Simulation summary

With MACE-MPA-0 (machine-learned potential), we obtain for BaCoO2 (Cmcm, No. 63) (remark: doubtful: it relaxed to a cell whose proportions differ from the given one's by over 8%) a volume of 17.4 Å³ per atom. Measurements on BaCoO2 (P3121) find a volume of 16.62 Å³/atom (diffraction).
Calculations on Au5SiP (P4/mmm) with HSE12 yield a volume of 17.7 Å³ per atom.
Calculations on LiO8 (P-1, No. 2) with BEEF-vdW yield a volume of 11.9 Å³ per atom.
Calculations on CaTe2Zn (P-31m, No. 162) with DFT (PBEsol) yield a volume of 27.5 Å³ per atom.
With r2SCAN meta-GGA, we obtain for AgPd3Ta6 (Amm2, No. 38) a volume of 16.9 Å³ per atom.
Calculations on BaPt3Cu2 (P6/mmm) with TM yield a volume of 17.6 Å³ per atom.
Calculations on H6PdRb2 (Fm-3m, No. 225) (pressure: 3 GPa) with PET-MAD-S 1.6+D3(BJ) (machine-learned potential) yield a volume of 14.4 Å³ per atom.
With BEEF-vdW, we obtain for AsP2SeY4 (P2/m, No. 10) ((001) plane strained biaxially by +1.5%) a volume of 24.1 Å³ per atom.